DFT results

DFT (r2SCAN) predicts that cubic Fe3 In1 (Pm-3m, cubic) has a volume of 13.9 Å³/atom. r2SCAN+SOC predicts that perovskite BaSnO3 has a volume of 14.1 Å³/atom. When BaSnO3 (Pm-3m) is measured, the volume is 13.87 Å³/atom (diffraction). DFT (PBEsol) predicts that tetragonal B1 Ga3 P4 (P-4m2, tetragonal) (+0.75% equibiaxial strain in (001)) has a volume of 17.9 Å³/atom. PBEsol+D3(BJ) gives In2Ga2PAs3 (Pmm2) a volume of 23.9 Å³/atom.